When kesterite ZnAg2SiS4 (uniaxially strained by +1.6% along [110]) is calculated with HSE06 hybrid DFT, the calculated VBM–CBM gap is 2.77 eV. As measured, unstrained ZnAg2SiS4 (Pc) has an optical gap of 3.28 eV. When rhombohedral Sn4SSe3 (R-3m) is calculated with DFT (PBEsol) (remark: without LO-TO splitting), the highest optical phonon frequency at Γ is 202 cm⁻¹. When tetragonal Al3Ga2As5 (I-4m2) is calculated with rVV10, the calculated lowest direct bandgap is 0.737 eV. We ran r2SCAN meta-GGA on AuCuInGaSe4 (I-4) and found that its cell volume per atom is 24.5 Å3/atom. We ran PET-OMat-S (machine-learned potential) on Mo4Si2CN (P-3m1) and found that its K_0 is 221 GPa. We ran DFT (PBEsol) on cubic AgLaMgY (F-43m) and found that its heat of formation is -0.12 eV per atom. When cubic InZnAuSc (F-43m) is calculated with SCAN+rVV10, the heat of formation is -0.59 eV per atom. When kappa-Co3AlC (Pm-3m) is calculated with HSE06 hybrid DFT (remark: doubtful: the cells may be in different spin or electronic states, so their differences needn't come from the stated change), the heat of formation is 0.13 eV per atom. When tetragonal FeNi3 (I4/mmm) is calculated with DFT (PBEsol), the cell volume per atom is 10.6 Å3/atom. Experiment gives FeNi3 (Pm-3m) a volume of 11.14 Å³/atom (diffraction). When tetragonal Al4LiIr5 (P4/mmm) is calculated with r2SCAN meta-GGA, the calculated VBM–CBM gap is 0.00 eV. We ran PET-OMat-S (machine-learned potential) on orthorhombic V4CN3 (Cmm2) and found that its arithmetic mean of the Voigt and Reuss shear moduli is 247.5 GPa, its E_VRH is 593.6 GPa, its ν_VRH is 0.199, its v_L (polycrystal) is 10.38 km/s, its S-wave velocity of the polycrystalline material is 6.359 km/s and its Debye temperature derived from elastic moduli is 1014 K. We ran PET-MAD-S 1.6 (machine-learned potential) on cubic CuRuHfMg (F-43m) (remark: without LO-TO splitting) and found that its highest optical phonon frequency at Γ is 294 cm⁻¹.